Calculated properties

3R-WS2 by r²SCAN+rVV10 → mean atomic volume 18.1 Å^3/atom; vs measured: volume = 17.74 Å³/atom (diffraction)
Hf5TaN6 (Amm2), +1.6% biaxial strain in the (001) plane by DFT (PBE) → lattice parameter along the a axis 5.547 Å, unit cell dimension b 3.168 Å, unit-cell parameter c 16.08 Å, ρ 13.60 g/cc, avg. NN distance rNN 2.247 Å, shortest Hf–X distance (X in the first shell) 2.243 Å
Mo1 Nb1 Se8 Ta2 (P3m1, #156) by PBE+D3(BJ) → mean atomic volume 20.9 Å^3/atom
S2 Zr1, 2D slab, +1.5% uniaxial strain along the shortest lattice vector, other dimensions fixed by DFT (r2SCAN) → ionisation energy 6.81 eV
Pb2TiReO6 (Fm-3m) by MACE-MPA-0 (machine-learned potential) → longitudinal wave velocity of the polycrystalline aggregate 4.998 km/s, vt (polycrystal) 2.354 km/s, Debye temperature from elastic constants 335.4 K
Al1 As6 Ga4 In1 (Cm, #8) by PET-OMat-S (machine-learned potential) → GH 35.02 GPa, VRH Young's modulus 87.68 GPa
Ga1 In1 N2 (P3m1, #156) by DFT (PBE) → mean atomic volume 14.1 Å^3/atom
Sb1 Si1 (Fm-3m, #225) by WC → DOS near EF (about ±0.2 eV) 0.426 states/eV per atom, average vF 14.25 10⁵ m/s
Ge1 O4 Zr1 (P2/c, #13) by r²SCAN+D3(BJ)-ATM → E_form -2.66 eV atom⁻¹
Hg1 S2 Zn1 (P3m1, #156), -1.6% [0001] uniaxial strain by DFT (PBE) (remark: without LO-TO splitting) → highest phonon wavenumber at q = 0 (without LO–TO splitting) 313 cm⁻¹
PbO, sheet by DFT (PBE) → lattice parameter along the a axis 4.048 Å, avg. NN distance rNN 2.352 Å, out-of-plane distance between the outermost atoms 2.396 Å, shortest O–X distance (X in the first shell) 2.352 Å, longest O bond length in the first coordination shell 2.352 Å
As2 In3 P1 (P3m1, #156), +1.5% biaxial strain parallel to (0001) by GFN1-xTB (tight binding) → mean atomic volume 28.0 Å^3/atom
L12 FePd3 (Pm-3m) by DFT (PBE) → mean atomic volume 14.8 Å^3/atom
Hf3 N7 Zr4 (C2/m, #12) by PET-MAD-S 1.6 (machine-learned potential) → minimum optical phonon frequency ω_min at the Γ point (imaginary modes negative) 95.06 cm⁻¹
RuCo3Si8 (C2/m) by DFT (PBE) → mean atomic volume 13.4 Å^3/atom
Al2 Ga1 N3 (P3m1, #156), +1.5% biaxial strain parallel to (10-10) by GLLB-SC (remark: doubtful) → hole effective mass mh* harmonically averaged over directions 0.605 m_0
Mo1 Si6 W2 (Fmmm, #69) by DFT (PBE) (remark: doubtful) → DOS near EF (about ±0.2 eV) 0.087 states/eV per atom
In3GaP4 (P-43m) by PBEsol+D3(BJ) → bulk elastic modulus 74 GPa
cubic ZrO2 (Fm-3m) by rigid-ion Morse (force field) → GH 161.8 GPa, VRH Young's modulus 412.1 GPa, elastic tensor component C11 673.0 GPa, elastic tensor component C12 118.1 GPa, elastic tensor component C44 111.0 GPa, ν_VRH 0.273; vs measured: Young's modulus = 200 GPa (cubic, ceramic, 293 K), C11 = 410 GPa (cubic, single crystal), C12 = 110 GPa (cubic, single crystal, Y2O3-stabilised, 4-20 wt% Y2O3), C44 = 60 GPa (cubic, single crystal), Poisson's ratio = 0.32 (cubic); ZrO2 (monoclinic, P21/c): shear modulus = 97 GPa (polycrystal, extrapolated to zero porosity)
Cr3Si-type Ti3Pt, +3% [111] uniaxial strain by rev-vdW-DF2 → DOS near EF (about ±0.2 eV) 1.223 states/eV per atom
Si1 Ti1 (Cmmm, #65), -1% [100] uniaxial strain by DFT (PBEsol) → mean atomic volume 14.1 Å^3/atom
Cd1 Hg1 Te3 Zn1 (Cm, #8) by r²SCAN+rVV10 → hole effective mass mh* harmonically averaged over directions 0.133 m_0
Co3 Fe2 Pt1 (Cmmm, #65) by PET-OMat-S (machine-learned potential) → minimum optical phonon frequency ω_min at the Γ point (imaginary modes negative) -52.00 cm⁻¹
In5Bi3 (I4/mcm), at 4 GPa by DFT (r2SCAN) → DOS near EF (about ±0.4 eV) 0.425 states/eV per atom